At the PBEsol level, B2 IrAl (space group Pm-3m) shows an incompressibility of 248 GPa. According to PBEsol, diamond cubic Si (space group Fd-3m, no. 227) (at a pressure of 6 GPa) has an incompressibility of 118 GPa. Experimentally, Si (Fd-3m) at ambient pressure has a bulk modulus of 99 GPa (experimental reference value). At the GW (G0W0@PBE) level, YAlN2 (space group P3m1, no. 156) (biaxial ε_∥ = -3%, (0001) plane) shows a calculated band-gap energy of 2.64 eV. According to WC, Nb (space group Im-3m) has a density of electronic states g(E) within roughly 0.2 eV on either side of the Fermi level of 1.499 states/eV per atom, a mean Fermi velocity ⟨v_F⟩ of 5.683 10⁵ m/s, a Drude plasma energy ħω_p averaged over directions of 9.386 eV and a (ρλ)_avg over directions of 3.850 10⁻¹⁶ Ω m². Experiment gives it a plasma energy of 7.91 eV (from infrared Drude fit, optical) and a product of resistivity and mean free path of 3.7 10⁻¹⁶ Ω m² (the empirical constant of Goodman and Kuhn).